{"compound": "AsAlNP", "space_group": "P2221", "method": "DFT-r2SCAN", "V/N [Å3/atom]": 16.5}
{"compound": "ordered Al0.5In0.5F2", "space_group": "C2/c", "method": "PET-MAD-S 1.6 (machine-learned potential)", "V/N [Å3/atom]": 13.3}
{"compound": "HZnOF", "space_group": "Pnma", "method": "PET-OMat-S (machine-learned potential)", "V/N [Å3/atom]": 9.9, "experiment": "volume 9.38 Å³/atom (diffraction)"}
{"compound": "H5NBr2", "space_group": "Imm2", "system": "6 GPa", "method": "rVV10", "V/N [Å3/atom]": 12.6}
{"compound": "Co3Ni", "space_group": "P-6m2", "method": "r2SCAN+rVV10", "V/N [Å3/atom]": 10.5}
{"compound": "MnGaGe", "space_group": "P4/nmm", "system": "-1.2% (100) biaxial strain", "method": "DFT-PBEsol", "V/N [Å3/atom]": 14.3}
{"compound": "La2Rh4NiPtB2", "space_group": "I4/mmm", "method": "DFT-HSE06", "V/N [Å3/atom]": 15.2}
{"compound": "BaMg2P2", "space_group": "P-3m1", "method": "PET-OMat-S (machine-learned potential)", "V/N [Å3/atom]": 25.5}
{"compound": "Cd2WMoN4", "space_group": "P-6m2", "method": "DFT-r2SCAN", "V/N [Å3/atom]": 11.4}
{"compound": "Hf3Ga", "space_group": "Pm-3n", "method": "DFT-PBEsol", "V/N [Å3/atom]": 19.4}
{"compound": "Mo2AuC", "space_group": "P63/mmc", "method": "HISS", "V/N [Å3/atom]": 13.6}
{"compound": "VPd", "space_group": "Pmma", "system": "ε_[100] = -0.75%, uniaxial", "method": "DFT-r2SCAN", "V/N [Å3/atom]": 13.9}
{"compound": "In2AlN3", "space_group": "Cmc21", "method": "PET-OMAD-S (machine-learned potential)", "V/N [Å3/atom]": 13.6}
{"compound": "LiCdN", "space_group": "R3m", "method": "PET-OMat-S (machine-learned potential)", "V/N [Å3/atom]": 15.2}
{"compound": "CsZnAs", "space_group": "P63/mmc", "method": "MS2", "V/N [Å3/atom]": 30.4}
{"compound": "In2Al3Sb4As", "space_group": "R3m", "method": "DFT-PBEsol", "V/N [Å3/atom]": 30.0}
{"compound": "Sn4Ge2SeS5", "space_group": "Cm", "method": "DFT (LDA)", "V/N [Å3/atom]": 22.1}
{"compound": "InAl3PSb3", "space_group": "R3m", "method": "AM05", "V/N [Å3/atom]": 28.4}
{"compound": "Fr5CuO2Te", "space_group": "P4/mmm", "method": "DFT-HSE06", "V/N [Å3/atom]": 40.3}
{"compound": "Nb2TaV3", "space_group": "R-3m", "method": "DFT-PBEsol", "V/N [Å3/atom]": 15.7}
{"compound": "Ta2AsP", "space_group": "Cm", "method": "DFT-r2SCAN", "V/N [Å3/atom]": 16.5}
{"compound": "Pb2Nb2O7", "space_group": "Cmc21", "method": "r2SCAN+rVV10", "V/N [Å3/atom]": 14.0}
{"compound": "YScAl2O6", "space_group": "R-3", "method": "DFT-r2SCAN", "V/N [Å3/atom]": 11.7}
{"compound": "TiIr4", "space_group": "I4/m", "method": "PET-OMat-S (machine-learned potential)", "V/N [Å3/atom]": 14.6}